C6H4CuN2O10 (C2/c): theory against experiment

Volume
- calculated, r²SCAN+rVV10: 9.58 Å³/atom
- calculated, r²SCAN+U+rVV10: 9.59 Å³/atom
- experiment: 10.21 Å³/atom (293 K, diffraction)